DFT results

[LDA] ordered Ge₀.₂₅Si₀.₇₅ (#156): stiffness matrix element C33 = 213.6 GPa, stiffness matrix element C44 = 49.89 GPa
[GGA-PBEsol] MoReTe4, sheet, +0.8% uniaxial strain along a shortest lattice vector: in-plane transverse strain = -0.321 %
[GGA-PBE] ordered Cd₀.₅Hg₀.₅S₀.₅Te₀.₅ (#156), biaxially strained by -1.5% in the (0001) plane: lowest optical phonon frequency at Γ (imaginary shown as negative) = 21.82 1/cm
[GGA-PBE] Au5Cl3Br2 (Immm): D(E) averaged from about 0.2 eV below to about 0.2 eV above E_F = 0.199 states/eV per atom
[GGA-PBE] Eu₂Se₃Zn (#139): maximum spin magnetic moment on a single atom = 6.488 μ_B
[GGA-PBE] W3Mo2 (C2/m), +4.5% shear strain between [001] and [010]: D(E) averaged from about 0.2 eV below to about 0.2 eV above E_F = 0.520 states/eV per atom
[SevenNet-0 (machine-learned potential)] CoCu2 (P-3m1): formation energy per atom = 0.09 eV/atom
[HSE06@PBE] O₅SnW (#107): calculated minimum direct band gap = 4.267 eV
[GGA-PBEsol] Al₅Ti₃ (#47), biaxially strained by +3% in the (010) plane: a-axis length = 3.998 Å, unit cell dimension b = 3.907 Å, lattice parameter c = 8.297 Å, density ρ = 3.568 g/cm^3, ⟨d_NN⟩ = 2.780 Å, shortest bond length from Al to its first coordination sphere = 2.758 Å
[Stillinger-Weber (force field)] STe₅Zn₆ (#8), biaxially strained by +1% in the (010) plane: mean atomic volume = 27.1 Å³ per atom
[rigid-ion Morse (force field)] ordered Zr₀.₅Ti₀.₅O₂ (#119), biaxially strained by -1% in the (001) plane: E(ε) − E(0) = 3.332 meV per atom, average of the two in-plane principal stresses (tension taken as positive) = -4.161 GPa
[HSE06@PBE] Al₂LuO₆Y (#164): calculated E_gap = 5.41 eV
[GGA-PBE] ordered Mg₀.₇₅Zn₀.₂₅O (#65): average electron effective mass = 0.30 mₑ
[r²SCAN] NaNbO3 (R3c): density ρ = 4.559 g/cm^3, ⟨d_NN⟩ = 1.986 Å, a-axis length = 5.482 Å, lattice parameter c = 13.76 Å, minimum pair distance r_min around Nb sites = 1.887 Å; vs experimental value: a = 5.481, c = 13.685 Å (12 K, neutron powder diffraction); NaNbO3 (orthorhombic, Pbcm): density 4.55 g/cm³
[SevenNet-0 (machine-learned potential)] S₆Sr₂VZr (#164): lowest optical phonon frequency at Γ (imaginary shown as negative) = -89.96 1/cm
[EAM (force field)] γ-titanium aluminide (#123), uniaxial [100] strain of +2%: E(ε) − E(0) = 3.327 meV per atom, uniaxial stress (+ tensile, − compressive) = 3.049 GPa
[PET-OMat-S (machine-learned potential)] Al₃GaIn₂N₆ (#8) (remark: without LO-TO splitting): top zone-centre optical mode = 717 1/cm
[MACE-MPA-0 (machine-learned potential)] scandium aluminate (ScAlO₃) (#161), pressurized to 6 GPa: lowest optical phonon frequency at Γ (imaginary shown as negative) = 234.4 1/cm
[GGA-PBEsol] In₂LaO₆Y (#156), pressurized to 9 GPa: calculated minimum direct band gap = 1.990 eV
[LDA] Al₄Mn₂NiZn (#47): calculated E_gap = 0.00 eV
[PW91] cubic perovskite STO, uniaxial [110] strain of -1%: average electron effective mass = 0.57 mₑ; vs experimental value: SrTiO3 (Pm-3m): electron mass 1.8 mₑ (roughly, a density-of-states mass, at light doping, below 9 K, from the electronic specific heat, on Nb-doped single crystals)
[HSE06@PBE] Zn2PbGeO6 (R3) (remark: doubtful: the step to a band edge, which was taken from another method's bands, may not hold here): calculated minimum direct band gap = 1.575 eV
[PBEsol+U] ordered BaZr₀.₅Ti₀.₅O₃ (#99), pressurized to 6 GPa (remark: doubtful: it includes the strain energy of another functional's geometry): enthalpy relative to the Pmm2 phase = -8.70 meV per atom
[PBE+D3(BJ)] CuBr (I41/amd) (remark: without LO-TO splitting): top zone-centre optical mode = 316 1/cm; vs experimental value: CuBr (F-43m): highest zone-centre phonon 135 cm⁻¹ (77 K, inelastic neutron scattering)
[GGA-PBE] Zn3SiO5 (P4/nmm), +1% biaxial strain in the (001) plane, other dimensions held: E(ε) − E(0) = 1.828 meV per atom, average of the two in-plane principal stresses (tension taken as positive) = 3.014 GPa
[r²SCAN] spinel cadmium chromium selenide, uniaxial [111] strain of -1%: magnetic moment = 0.86 μB per atom; vs experimental value: unstrained CdCr2Se4 (spinel, Fd-3m): saturation moment per atom 0.86 μB (4.2 K)
[rSCAN] WC-type molybdenum mononitride, biaxially strained by +1.6% in the (0001) plane: D(E) averaged from about 0.2 eV below to about 0.2 eV above E_F = 0.546 states/eV per atom, Fermi-surface average of v_F = 6.235 10⁵ m/s, E(ε) − E(0) = 10.07 meV per atom, average of the two in-plane principal stresses (tension taken as positive) = 10.19 GPa
[MACE-MPA-0 (machine-learned potential)] NiPt₃Si₄ (#6), biaxially strained by -0.5% in the (001) plane: E(ε) − E(0) = 0.558 meV per atom, average of the two in-plane principal stresses (tension taken as positive) = -1.238 GPa
[GGA-PBEsol] NiAs-type PtSn: mean atomic volume = 20.0 Å³ per atom; vs experimental value: volume 19.78 Å³/atom (diffraction)
[PBE+U] FeLa₂O₆V (#14): magnetic moment = 0.30 μB per atom
[HSE06@PBE] KLaO₆Sn₂ (#123), uniaxial [001] strain of -1.5%: calculated minimum direct band gap = 3.852 eV
[LDA] HfTa2O6 (I4/mmm) (remark: doubtful: it includes the strain energy of another functional's geometry): formation energy per atom = -3.10 eV/atom